* double perovskite barium zinc tungstate, temperature: 300: Boltzmann equation in the hybrid HSE06 direction-averaged lattice thermal conductivity κ_lat at 300 K from the HSE06 phonon BTE 3.98 W/mK, phonon thermal conductivity κ_ph in the direction where it is lowest, from the Boltzmann equation with HSE06 at 300 K 3.98 W/mK, ratio of largest to smallest principal lattice thermal conductivity at 300 K from the phonon Boltzmann equation at the HSE06 level 1.00, mean ratio of phonon linewidth to phonon frequency at 300 K from the Boltzmann equation with HSE06 force constants 2.55 %, fractional contribution of the wave-like channel to κ_ph at T = 300 K (BTE, HSE06 force constants) 8.99 %
* AgCuZnSiTe4 (space group I-4), temperature: 300: Boltzmann equation in the hybrid HSE06 direction-averaged lattice thermal conductivity κ_lat at 300 K from the HSE06 phonon BTE 2.78 W/mK, phonon thermal conductivity κ_ph in the direction where it is lowest, from the Boltzmann equation with HSE06 at 300 K 2.29 W/mK, ratio of largest to smallest principal lattice thermal conductivity at 300 K from the phonon Boltzmann equation at the HSE06 level 1.32, mean ratio of phonon linewidth to phonon frequency at 300 K from the Boltzmann equation with HSE06 force constants 1.86 %
* Cu2GeTeS2 (space group Imm2), temperature: 300: Boltzmann equation in the hybrid HSE06 direction-averaged lattice thermal conductivity κ_lat at 300 K from the HSE06 phonon BTE 4.28 W/mK, phonon thermal conductivity κ_ph in the direction where it is lowest, from the Boltzmann equation with HSE06 at 300 K 3.44 W/mK, ratio of largest to smallest principal lattice thermal conductivity at 300 K from the phonon Boltzmann equation at the HSE06 level 1.62, mean ratio of phonon linewidth to phonon frequency at 300 K from the Boltzmann equation with HSE06 force constants 3.13 %, fractional contribution of the wave-like channel to κ_ph at T = 300 K (BTE, HSE06 force constants) 2.36 %
* monoclinic wolframite scandium niobate, temperature: 300: Boltzmann equation in the hybrid HSE06 direction-averaged lattice thermal conductivity κ_lat at 300 K from the HSE06 phonon BTE 8.50 W/mK, phonon thermal conductivity κ_ph in the direction where it is lowest, from the Boltzmann equation with HSE06 at 300 K 5.90 W/mK, ratio of largest to smallest principal lattice thermal conductivity at 300 K from the phonon Boltzmann equation at the HSE06 level 1.83, mean ratio of phonon linewidth to phonon frequency at 300 K from the Boltzmann equation with HSE06 force constants 1.80 %, fractional contribution of the wave-like channel to κ_ph at T = 300 K (BTE, HSE06 force constants) 6.00 %
* InSnTe (space group R-3m), temperature: 300: Boltzmann equation in the hybrid HSE06+D3 direction-averaged lattice thermal conductivity κ_lat at 300 K from the HSE06 phonon BTE 4.76 W/mK, phonon thermal conductivity κ_ph in the direction where it is lowest, from the Boltzmann equation with HSE06 at 300 K 1.74 W/mK, ratio of largest to smallest principal lattice thermal conductivity at 300 K from the phonon Boltzmann equation at the HSE06 level 3.61, mean ratio of phonon linewidth to phonon frequency at 300 K from the Boltzmann equation with HSE06 force constants 1.16 %, fractional contribution of the wave-like channel to κ_ph at T = 300 K (BTE, HSE06 force constants) 0.77 %
* ordered Mg0.5Hg0.5S (space group P-4m2), temperature: 300: Boltzmann equation in the hybrid HSE06 direction-averaged lattice thermal conductivity κ_lat at 300 K from the HSE06 phonon BTE 3.49 W/mK, phonon thermal conductivity κ_ph in the direction where it is lowest, from the Boltzmann equation with HSE06 at 300 K 2.25 W/mK, ratio of largest to smallest principal lattice thermal conductivity at 300 K from the phonon Boltzmann equation at the HSE06 level 1.83, mean ratio of phonon linewidth to phonon frequency at 300 K from the Boltzmann equation with HSE06 force constants 3.16 %, fractional contribution of the wave-like channel to κ_ph at T = 300 K (BTE, HSE06 force constants) 2.75 %
* AgCdGaTe3 (space group Cm), temperature: 300: Boltzmann equation in the hybrid HSE06 direction-averaged lattice thermal conductivity κ_lat at 300 K from the HSE06 phonon BTE 2.25 W/mK, phonon thermal conductivity κ_ph in the direction where it is lowest, from the Boltzmann equation with HSE06 at 300 K 2.10 W/mK, ratio of largest to smallest principal lattice thermal conductivity at 300 K from the phonon Boltzmann equation at the HSE06 level 1.15, mean ratio of phonon linewidth to phonon frequency at 300 K from the Boltzmann equation with HSE06 force constants 2.91 %, fractional contribution of the wave-like channel to κ_ph at T = 300 K (BTE, HSE06 force constants) 2.79 %
* TlCuZrSe3 (space group Cmcm), temperature: 300: Boltzmann equation in the hybrid HSE06 direction-averaged lattice thermal conductivity κ_lat at 300 K from the HSE06 phonon BTE 0.91 W/mK, phonon thermal conductivity κ_ph in the direction where it is lowest, from the Boltzmann equation with HSE06 at 300 K 0.29 W/mK, ratio of largest to smallest principal lattice thermal conductivity at 300 K from the phonon Boltzmann equation at the HSE06 level 4.57, mean ratio of phonon linewidth to phonon frequency at 300 K from the Boltzmann equation with HSE06 force constants 7.52 %, fractional contribution of the wave-like channel to κ_ph at T = 300 K (BTE, HSE06 force constants) 22.89 % [experimental value: thermal conductivity 1.15 W/(m K) (295 K)]
* calcium pyroniobate (space group P-1), temperature: 300: Boltzmann equation in the hybrid HSE06 direction-averaged lattice thermal conductivity κ_lat at 300 K from the HSE06 phonon BTE 2.56 W/mK, phonon thermal conductivity κ_ph in the direction where it is lowest, from the Boltzmann equation with HSE06 at 300 K 2.22 W/mK, ratio of largest to smallest principal lattice thermal conductivity at 300 K from the phonon Boltzmann equation at the HSE06 level 1.38, mean ratio of phonon linewidth to phonon frequency at 300 K from the Boltzmann equation with HSE06 force constants 3.06 %, fractional contribution of the wave-like channel to κ_ph at T = 300 K (BTE, HSE06 force constants) 19.36 %
* LuYO2(O2) (space group Cm), temperature: 300: Boltzmann equation in the hybrid HSE06 direction-averaged lattice thermal conductivity κ_lat at 300 K from the HSE06 phonon BTE 14.60 W/mK, phonon thermal conductivity κ_ph in the direction where it is lowest, from the Boltzmann equation with HSE06 at 300 K 11.68 W/mK, ratio of largest to smallest principal lattice thermal conductivity at 300 K from the phonon Boltzmann equation at the HSE06 level 1.40, mean ratio of phonon linewidth to phonon frequency at 300 K from the Boltzmann equation with HSE06 force constants 1.28 %, fractional contribution of the wave-like channel to κ_ph at T = 300 K (BTE, HSE06 force constants) 1.11 %
* Ba2YInSe5 (space group Cmc21), temperature: 300: Boltzmann equation in the hybrid HSE06 direction-averaged lattice thermal conductivity κ_lat at 300 K from the HSE06 phonon BTE 1.37 W/mK, phonon thermal conductivity κ_ph in the direction where it is lowest, from the Boltzmann equation with HSE06 at 300 K 0.74 W/mK, ratio of largest to smallest principal lattice thermal conductivity at 300 K from the phonon Boltzmann equation at the HSE06 level 3.21, mean ratio of phonon linewidth to phonon frequency at 300 K from the Boltzmann equation with HSE06 force constants 1.75 %, fractional contribution of the wave-like channel to κ_ph at T = 300 K (BTE, HSE06 force constants) 9.70 %
* Gd2ZrO5 (space group Cmcm), temperature: 300: Boltzmann equation in the hybrid HSE06 (remark: without scattering by spins) direction-averaged lattice thermal conductivity κ_lat at 300 K from the HSE06 phonon BTE 9.46 W/mK, phonon thermal conductivity κ_ph in the direction where it is lowest, from the Boltzmann equation with HSE06 at 300 K 7.04 W/mK, ratio of largest to smallest principal lattice thermal conductivity at 300 K from the phonon Boltzmann equation at the HSE06 level 1.61
* ilmenite-type magnesium metagermanate, temperature: 300: Boltzmann equation in the hybrid HSE06+D3 direction-averaged lattice thermal conductivity κ_lat at 300 K from the HSE06 phonon BTE 19.63 W/mK, phonon thermal conductivity κ_ph in the direction where it is lowest, from the Boltzmann equation with HSE06 at 300 K 16.91 W/mK, ratio of largest to smallest principal lattice thermal conductivity at 300 K from the phonon Boltzmann equation at the HSE06 level 1.24, mean ratio of phonon linewidth to phonon frequency at 300 K from the Boltzmann equation with HSE06 force constants 1.06 %, fractional contribution of the wave-like channel to κ_ph at T = 300 K (BTE, HSE06 force constants) 1.82 %
* Mg3IrO6 (space group R-3), temperature: 300: Boltzmann equation in the hybrid HSE06 (remark: without scattering by spins) direction-averaged lattice thermal conductivity κ_lat at 300 K from the HSE06 phonon BTE 4.31 W/mK, phonon thermal conductivity κ_ph in the direction where it is lowest, from the Boltzmann equation with HSE06 at 300 K 4.16 W/mK, ratio of largest to smallest principal lattice thermal conductivity at 300 K from the phonon Boltzmann equation at the HSE06 level 1.05
* calcium metagermanate perovskite (space group Pnma), temperature: 300: Boltzmann equation in the hybrid HSE06 direction-averaged lattice thermal conductivity κ_lat at 300 K from the HSE06 phonon BTE 8.86 W/mK, phonon thermal conductivity κ_ph in the direction where it is lowest, from the Boltzmann equation with HSE06 at 300 K 8.41 W/mK, ratio of largest to smallest principal lattice thermal conductivity at 300 K from the phonon Boltzmann equation at the HSE06 level 1.12, HSE06 average phonon linewidth-to-frequency ratio at 300 K 2.1 %, fractional contribution of the wave-like channel to κ_ph at T = 300 K (BTE, HSE06 force constants) 9.50 %
* CuHg2BS4 (space group I-4), temperature: 300: Boltzmann equation in the hybrid HSE06 direction-averaged lattice thermal conductivity κ_lat at 300 K from the HSE06 phonon BTE 1.04 W/mK, phonon thermal conductivity κ_ph in the direction where it is lowest, from the Boltzmann equation with HSE06 at 300 K 0.89 W/mK, ratio of largest to smallest principal lattice thermal conductivity at 300 K from the phonon Boltzmann equation at the HSE06 level 1.25, mean ratio of phonon linewidth to phonon frequency at 300 K from the Boltzmann equation with HSE06 force constants 4.50 %, fractional contribution of the wave-like channel to κ_ph at T = 300 K (BTE, HSE06 force constants) 13.00 %